DFT results

## rhombohedral BaSrHf₂O₆ (R3m)
MACE-MPA-0+D3(BJ) (machine-learned potential) results
remark: doubtful
formation energy from the elements: -3.6 eV/atom

## monoclinic TiWTaC₃ (C2/m)
PW91 results
remark: doubtful: it includes the strain energy of another functional's geometry
formation energy from the elements: -0.5 eV/atom

## rhombohedral AlIn₃O₆ (R-3), R3 site ordering, fraction of unlike pairs = 12%
LDA results
V/N: 11 Å³/atom

## hexagonal SnSe₂ (P6₃mc), lattice fixed to that of SnS₂
PBE+D3(BJ) results
mean nearest-neighbour distance: 2.679 Å
mean Se-site bond distance (CN = 3): 2.680 Å

## CoBr₂, atomically thin sheet
rSCAN results
maximum site-projected spin moment: 2.518 μ_B

## orthorhombic Zr₃NbO₈ (Pmm2)
LDA results
calculated E_gap: 0.0 eV

## orthorhombic Pt₃ZnO₆ (Cmmm), +1% axial strain in the [100] direction
PET-OMat-S (machine-learned potential) results
strain energy: 0.893 meV atom⁻¹
uniaxial stress (+ tensile, − compressive): 2.416 GPa

## Ruddlesden-Popper Sr₂TiO₄ (I4/mmm), (100) in-plane biaxial strain of -1.5%
B3LYP results
calculated E_gap: 3.8 eV
lab value: unstrained Sr2TiO4 (I4/mmm): band gap = 3.52 eV (powder, 295 K, diffuse reflectance)

## trigonal Cu₂ZrBi₂ (P-3m1)
LDA results
calculated E_gap: 0.0 eV

## hexagonal KLiS (P6₃/mmc)
PET-OMAD-S+D3(BJ) (machine-learned potential) results
formation energy from the elements: -1.3 eV/atom

## MoSSe, atomically thin sheet
r²SCAN results
remark: without LO-TO splitting
highest phonon wavenumber at q = 0 (without LO–TO splitting): 441 1/cm

## tetragonal Ni₉In₃C (P4/mmm)
MACE-MPA-0 (machine-learned potential) results
V/N: 13 Å³/atom